Q: What does PBEsol give for α-NaS?
A: The unit-cell parameter a is 7.610 Å, the lattice parameter c is 5.275 Å, the density is 2.073 g/cm³, the average nearest-neighbor distance is 2.507 Å and the minimum nearest-neighbour distance is 2.132 Å.
When it is measured, a = 7.629, c = 5.394 Å (α, Na2O2 type, X-ray diffraction) and the density is 2.01 g/cm³ (α, Na2O2 type).

Q: What does PBEsol give for CaPd2As2 in P4/mmm?
A: The cell volume per atom is 18.8 A^3/atom.

Q: What does PBEsol give for a neutral Sb vacancy in InAlSb2 in P-4m2 (under +1% of biaxial strain in the (001) plane, 32-atom cell, from the pure elements) (remark: doubtful)?
A: The energy of formation is 2.68 eV.

Q: What does PBE+D3(BJ) give for the ordered Hg0.5Zn0.5S (11-20) surface in R3m (6.0 Å film)?
A: The calculated minimum direct energy gap is 1.519 eV.

Task: estimate the MACE-MPA-0 (machine-learned potential) result for Va_S^0 (site 1 of 4) in Mo3ReS8 (molybdenum rhenium sulfide) in Pmm2 (24-atom cell, from the pure elements) (remark: doubtful: it includes the strain energy of another functional's geometry).
Answer: energy of formation 2.28 eV

Q: What does LDA give for GeBiSbTe4 in P2_1/m?
A: The calculated minimum direct energy gap is 0.316 eV.
As measured, GeBiSbTe4 (trigonal, R-3m) has a band gap of 0.2 eV.

Task: estimate the PBE result for a freestanding sheet of B2CTe (remark: doubtful).
Answer: work function 2.91 eV

Q: What does EAM (force field) give for Ta3CoW2Mo3 intermetallic in R3?
A: The isotropic shear modulus μ (Hill approximation) is 93.69 GPa, the VRH Young's modulus is 245.9 GPa, the Γ-point frequency of the computational cell's topmost phonon branch is 225.3 cm⁻¹ and the energy relative to the composition-weighted average of TaWMo and TaCoMo in their P3m1 forms is -12.59 meV/atom.

Q: What does PBE0@PBE give for Cd2Sn3O8 (cadmium tin oxide) in C2/m?
A: The calculated minimum direct energy gap is 3.545 eV.

Task: estimate the HSE06@PBE result for the Al2SiO5 (001) surface in Cmcm (4.5 Å film).
Answer: calculated minimum direct energy gap 4.623 eV
When bulk Al2SiO5 (Pnma) is measured, the band gap is 9.1 eV (single crystal, XPS valence edge plus core-level electron energy loss onset).

Task: estimate the rev-vdW-DF2 result for Ga substituting for Al in Ni12Al2BiSb in Fmm2 (1 in 4).
Answer: density of states N(E) averaged over approximately EF ± 0.4 eV 0.809 states/eV per atom

Task: estimate the PET-OMAD-S (machine-learned potential) result for L10 PdPt in P4/mmm.
Answer: cell volume per atom 14.7 A^3/atom

Task: estimate the PBE result for MgAl intermetallic in Pmma.
Answer: calculated band-gap energy 0.00 eV
When MgAl (phase not stated) is measured, the band gap is 0 eV (metallic, no gap).

Task: estimate the PET-OMat-S (machine-learned potential) result for Tl_Pt^0 in PtTl2 intermetallic in I4/mcm (24-atom cell, Tl-rich).
Answer: energy of formation 0.85 eV

Task: estimate the PBEsol result for the In2Si2O7 (110) surface in C2/m (5.2 Å film).
Answer: ionization potential (IP) 7.14 eV

Q: What does BLYP give for As_Al^0 (site 1 of 4) in Ga3Al4PAs6 in Cm (42-atom cell)?
A: The total spin moment ms of the cell is 0.043 Bohr magnetons and the maximum local spin moment is 0.008 Bohr magnetons.

Task: estimate the PET-OMat-S (machine-learned potential) result for Pb5Se4Te in C2/m.
Answer: cell volume per atom 31.1 A^3/atom

Q: What does LDA give for a freestanding sheet of rhombohedral MoS2 (2 layers) (remark: doubtful)?
A: The E_vac − E_CBM is 4.51 eV.
When MoS2 (P63/mmc) is measured, the electron affinity is 4 eV.

Q: What does PET-OMAD-S (machine-learned potential) give for the (001) face of CoWP (cobalt tungsten phosphide) in Pnma (13.4 Å film)?
A: The specific surface energy is 2.61 J/m^2.

Q: What does HSE06 give for ordered Hf0.25Zr0.25Ti0.5O2 in P2 (remark: doubtful: it includes the strain energy of another functional's geometry)?
A: The energy relative to the composition-weighted average of ZrTiO4 and HfTiO4 in their P2/c forms is -0.003 meV/atom.

Q: What does PBE+D4 give for the Hg3O2Cl2 (001) surface in P2_1/c (12.8 Å film) (remark: doubtful: it includes the strain energy of another functional's geometry)?
A: The specific surface energy is 0.51 J/m^2.

Task: estimate the PBE result for HfSSe in P3m1.
Answer: calculated band-gap energy 0.61 eV

Q: What does vdW-DF give for Cu_Ni^0 in NiCuSi (nickel copper silicide) in F-43m (24-atom cell, from the pure elements) (remark: doubtful: it includes the strain energy of another functional's geometry)?
A: The energy of formation is 0.84 eV.

Task: estimate the vdW-DF-cx result for Al_Ti (site 1 of 2) in ordered Hf0.25Zr0.25Ti0.5Se2 in Pmm2 (1 in 4) (remark: doubtful: it includes the strain energy of another functional's geometry).
Answer: energy of substitution 1.43 eV

Task: estimate the RPBE result for the MnP-type PtSi (100) surface (5.7 Å film) (remark: doubtful: it includes the strain energy of another functional's geometry).
Answer: specific surface energy 1.39 J/m^2

Task: estimate the PBE result for the (001) face of AuGa intermetallic in Pnma (12.9 Å film).
Answer: specific surface energy 0.79 J/m^2

Q: What does r2SCAN+D3(BJ) give for a freestanding sheet of ordered HfS0.5Se1.5 in P-3m1 (1 layer)?
A: The E_vac − E_CBM is 5.00 eV.

Q: What does HSE06 give for ordered Sn0.5Ge0.5S0.25Se0.75 in Pm?
A: The calculated band-gap energy is 1.21 eV.

Q: What does PBE give for ZrTiSi2 in Pmc21?
A: The density of states N(E) averaged over approximately EF ± 0.4 eV is 0.366 states/eV per atom.

Q: What does optB88-vdW give for Ga_Mg in MgCdHgTe3 (magnesium cadmium mercury telluride) in P3m1 (1 in 4) (remark: doubtful: the moment doesn't fit the electron count, so bands are partly filled on this k-mesh)?
A: The total spin moment ms of the cell is 0.643 Bohr magnetons and the maximum local spin moment is 0.137 Bohr magnetons.

Task: estimate the PBE result for the (10-10) surface of TiReSi in P-62m (7.9 Å film).
Answer: work function 4.52 eV

Q: What does RPBE give for IrNiSi2 (iridium nickel silicide) in Pmn2_1?
A: The density of states N(E) averaged over approximately EF ± 0.2 eV is 0.178 states/eV per atom.